DFT results

- orthorhombic silver sulphate: vdW-DF2 formation energy -0.93 eV/atom; vs lab value: formation enthalpy -716 kJ/mol (298.15 K, evaluated thermochemical table)
- LuCd₄O(BO₃)₃ in #8: r2SCAN+D4 formation energy -2.27 eV/atom
- orthorhombic copper cadmium germanium sulfide: rev-vdW-DF2 formation energy -0.45 eV/atom
- potassium tetracyanocadmate in #227: GGA-PBEsol formation energy 0.00 eV/atom
- argyrodite-type Ag₇AsS₆: GGA-PBE formation energy -0.07 eV/atom; vs lab value: formation enthalpy -201.9 kJ/mol, or -0.1495 eV/atom (powder, 298 K, EMF with solid electrolyte)
- PdH in Fm-3m: revPBE+D3 formation energy -0.11 eV/atom
- Gd4GaSbS9 in Aea2: HSE06, corrected for spin-orbit coupling formation energy -1.71 eV/atom
- orthorhombic bismuth(III) sulfide: GGA-PBE formation energy -0.36 eV/atom; vs lab value: formation enthalpy -34.2 kcal/mol (298 K)
- Y-124 (Y-124): rev-vdW-DF2 formation energy -1.84 eV/atom
- LiGaSe2 in Pna21: AM05 formation energy -0.89 eV/atom
- half-Heusler ZrCoSb in #216: r2SCAN+rVV10 formation energy -0.78 eV/atom
- ZrGeTe4 in Cmc21: BLYP (remark: it relaxed far from the starting structure) formation energy -0.52 eV/atom
- cubic Laves phase HfMo₂: r2SCAN, corrected for spin-orbit coupling formation energy -0.17 eV/atom; vs lab value: formation enthalpy -19.2 kJ/mol (powder, high-temperature direct synthesis calorimetry)
- HgIn2Te4 in I-42m: r²SCAN formation energy -0.41 eV/atom
- zinc-blende beryllium sulfide: revPBE+D3 formation energy -1.07 eV/atom; vs lab value: formation enthalpy -233.9 kJ/mol (298 K)
- LuAu2 in I4/mmm: PET-OMATPES (a learned potential that was trained on r2SCAN), at its own relaxed structure and not DFT's formation energy -0.96 eV/atom